Mn2Al3 (space group P4132) by r2SCAN → ZPE-induced relative change in equilibrium volume 0.93 % of volume, volume V at room temperature 14.23 Å³ per atom, ρ(300 K) 4.45 g/cm3, bulk modulus K0 in the static approximation 84 GPa, bulk modulus at 0 K 81 GPa, bulk modulus at room temperature 78 GPa
LaPdIn (space group No. 189) by r2SCAN → ZPE-induced relative change in equilibrium volume 0.31 % of volume, volume V at room temperature 24.54 Å³ per atom, ρ(300 K) 8.12 g/cm3, bulk modulus K0 in the static approximation 79 GPa, bulk modulus at 0 K 79 GPa, bulk modulus at room temperature 77 GPa
ZrCuSi (space group No. 62) by r2SCAN → ZPE-induced relative change in equilibrium volume 0.47 % of volume, volume V at room temperature 15.58 Å³ per atom, ρ(300 K) 6.49 g/cm3, bulk modulus K0 in the static approximation 155 GPa, bulk modulus at 0 K 152 GPa, bulk modulus at room temperature 149 GPa
LaPd (space group No. 63) by r2SCAN → ZPE-induced relative change in equilibrium volume 0.25 % of volume, volume V at room temperature 25.92 Å³ per atom, ρ(300 K) 7.86 g/cm3, bulk modulus K0 in the static approximation 70 GPa, bulk modulus at 0 K 69 GPa, bulk modulus at room temperature 67 GPa
stannite-type CZGSe by r2SCAN → ZPE-induced relative change in equilibrium volume 0.47 % of volume, volume V at room temperature 22.00 Å³ per atom, ρ(300 K) 5.48 g/cm3, bulk modulus K0 in the static approximation 68 GPa, bulk modulus at 0 K 67 GPa, bulk modulus at room temperature 65 GPa [lab value: volume = 21.73 Å³/atom (diffraction), density = 5.52 g/cm³ (stannite, X-ray)]
V (space group Im-3m) by r2SCAN → ZPE-induced relative change in equilibrium volume 0.37 % of volume, volume V at room temperature 13.38 Å³ per atom, ρ(300 K) 6.32 g/cm3, bulk modulus K0 in the static approximation 192 GPa, bulk modulus at 0 K 190 GPa, bulk modulus at room temperature 187 GPa [lab value: volume = 13.85 Å³/atom (300 K, diffraction), density = 6110 kg/m³ (bcc, 292 K), bulk modulus = 158 GPa]
Ir3Ge7 (space group No. 229) by r2SCAN → ZPE-induced relative change in equilibrium volume 0.37 % of volume, volume V at room temperature 16.64 Å³ per atom, ρ(300 K) 10.83 g/cm3, bulk modulus K0 in the static approximation 161 GPa, bulk modulus at 0 K 159 GPa, bulk modulus at room temperature 154 GPa
vanadium digermanide (space group No. 180) by r2SCAN → ZPE-induced relative change in equilibrium volume 0.55 % of volume, volume V at room temperature 14.63 Å³ per atom, ρ(300 K) 7.42 g/cm3, bulk modulus K0 in the static approximation 141 GPa, bulk modulus at 0 K 138 GPa, bulk modulus at room temperature 133 GPa
hexagonal niobium diboride by r2SCAN → ZPE-induced relative change in equilibrium volume 0.80 % of volume, volume V at room temperature 9.33 Å³ per atom, ρ(300 K) 6.79 g/cm3, bulk modulus K0 in the static approximation 294 GPa, bulk modulus at 0 K 286 GPa, bulk modulus at room temperature 283 GPa [lab value: density = 6.8 g/cm³ (hexagonal, 298 K)]
Fe3GaGe2 (space group No. 191) by r2SCAN → ZPE-induced relative change in equilibrium volume 0.55 % of volume, volume V at room temperature 14.71 Å³ per atom, ρ(300 K) 7.20 g/cm3, bulk modulus K0 in the static approximation 126 GPa, bulk modulus at 0 K 123 GPa, bulk modulus at room temperature 120 GPa
CrB-type vanadium monoboride (space group No. 63) by r2SCAN → ZPE-induced relative change in equilibrium volume 0.77 % of volume, volume V at room temperature 9.06 Å³ per atom, ρ(300 K) 5.66 g/cm3, bulk modulus K0 in the static approximation 286 GPa, bulk modulus at 0 K 278 GPa, bulk modulus at room temperature 276 GPa [lab value: volume = 9.16 Å³/atom (295 K, diffraction), density = 5.44 g/cm³ (CrB type, pycnometry)]
Sc5Ge3 (space group No. 193) by r2SCAN → ZPE-induced relative change in equilibrium volume 0.45 % of volume, volume V at room temperature 20.34 Å³ per atom, ρ(300 K) 4.52 g/cm3, bulk modulus K0 in the static approximation 88 GPa, bulk modulus at 0 K 87 GPa, bulk modulus at room temperature 85 GPa